Crystal & Symmetry & System & lab value & Theory & Remark & Volume per atom [Å³/atom] \\
\hline
cubic intermetallic La$_{2}$AgSn & Fm$\bar{3}$m, cubic & - & - & PBEsol & - & 28 \\
HfZrSnC & P-3m1 & - & - & PET-OMat-S (machine-learned potential) & - & 18 \\
Pb3ZnSe3Te & R3m & - & - & MACE-MPA-0 (machine-learned potential) & - & 29 \\
rhombohedral SnB$_{2}$TiS$_{6}$ & R$\bar{3}$, rhombohedral & -0.5% biaxial strain in the (0001) plane & - & HSE06 & - & 20 \\
tetragonal ordered NbHfGe$_{0.5}$Si$_{0.5}$ & P4mm, tetragonal & - & - & LDA & - & 17 \\
trigonal MgBe$_{2}$P$_{2}$ (magnesium beryllium phosphide) & P$\bar{3}$m1, trigonal & - & - & PBEsol & - & 14 \\
hexagonal Ba$_{4}$Nb$_{2}$O$_{9}$ (barium niobium oxide) & P6$_{3}$/m, hexagonal & - & - & SevenNet-l3i5+D3(BJ) (machine-learned potential) & - & 18 \\
orthorhombic GaAuO$_{3}$ (gallium gold oxide) & Cmmm, orthorhombic & - & - & r2SCAN & - & 11 \\
hexagonal MgCo$_{6}$P$_{4}$ (magnesium cobalt phosphide) & P$\bar{6}$m2, hexagonal & - & volume 11.62 Å³/atom (diffraction) & LDA & - & 11 \\
cubic intermetallic CoMn & Pm$\bar{3}$m, cubic & - & - & HSE06 & doubtful & 14 \\
monoclinic ordered WSeS$_{0.5}$Te$_{0.5}$ & Cm, monoclinic & - & - & rVV10 & - & 22 \\
tetragonal intermetallic CuNi$_{2}$Al$_{3}$ & P4/mmm, tetragonal & - & - & PET-OMAD-S (machine-learned potential) & - & 12 \\
rhombohedral ordered SnGe$_{1.5}$Si$_{0.5}$N$_{4}$ & R3m, rhombohedral & +0.75% uniaxial strain along [0001] & - & PET-OMat-S (machine-learned potential) & - & 11 \\
triclinic GaBr$_{2}$I & P$\bar{1}$, triclinic & at 4 GPa & - & PET-MAD-S 1.6+D3(BJ) (machine-learned potential) & - & 28 \\
tetragonal intermetallic RhPt$_{2}$Zn$_{3}$ & P4/mmm, tetragonal & - & - & r2SCAN & - & 14 \\
trigonal LaHfSbO$_{6}$ & P312, trigonal & - & - & PBEsol & - & 14 \\
rhombohedral Ba$_{2}$Mg$_{3}$Ge (barium magnesium germanide) & R$\bar{3}$m, rhombohedral & - & - & SevenNet-0 (machine-learned potential) & - & 30 \\
Mo2CoPt5 & Amm2 & - & - & SevenNet-0 (machine-learned potential) & - & 15 \\
tetragonal ordered Ta$_{0.5}$Nb$_{0.5}$Ru$_{2}$Co & I4/mmm, tetragonal & - & - & PBEsol & - & 13 \\
coloradoite (HgTe) & - & - & volume 33.70 Å³/atom (diffraction) & PET-OMat-S (machine-learned potential) & - & 37 \\
triclinic RbCdIrI$_{2}$Br$_{2}$Cl$_{2}$ & P1, triclinic & - & - & r2SCAN+D3(BJ)-ATM+SOC & - & 34 \\
tetragonal CaRhN (calcium rhodium nitride) & P4/mmm, tetragonal & - & - & PET-MAD-S 1.6 (machine-learned potential) & - & 16 \\
orthorhombic ordered Ag$_{5}$Si$_{0.5}$Ge$_{0.5}$ & Imm2, orthorhombic & - & - & HSE12 & - & 17 \\
tetragonal BaBe$_{2}$Sb$_{2}$ (barium beryllium antimonide) & I4/mmm, tetragonal & - & - & MACE-MPA-0 (machine-learned potential) & - & 24 \\
orthorhombic FeCoB$_{2}$ (iron cobalt boride) & Imm2, orthorhombic & - & - & LDA & - & 8 \\
Pt5Se6Te4 & P3m1 & - & - & HSE06+D3(BJ) & - & 21 \\
tetragonal ordered Mg$_{0.5}$Cd$_{0.5}$Te & P$\bar{4}$m2, tetragonal & - & - & PBEsol & - & 34 \\
tetragonal ordered BaW$_{0.5}$Mo$_{0.5}$O$_{4}$ & I$\bar{4}$, tetragonal & - & - & r2SCANh & - & 17 \\
MgAu2GeO4 & I-4 & - & - & r2SCAN & - & 14 \\
orthorhombic ordered Hg$_{0.75}$Zn$_{0.25}$Te & Amm2, orthorhombic & at 2 GPa & - & LDA+U & - & 31 \\
cubic intermetallic Mn$_{3}$Ga & Fm$\bar{3}$m, cubic & - & - & HSE06 & - & 16 \\
triclinic WHfTiO$_{6}$ (tungsten hafnium titanium oxide) & P1, triclinic & - & - & PBEsol & - & 21 \\